Simulation summary

crystal, space group, experiment, method, result
V₂HgO₆, C2/m, "V2HgO6 (Pbca): volume = 11.69 Å³/atom (293 K, diffraction)", r2SCAN+D4, cell volume per atom 12.2 Å^3/atom
AlMn₂B₄, Immm, -, r2SCAN, net magnetization 0.00 μB/atom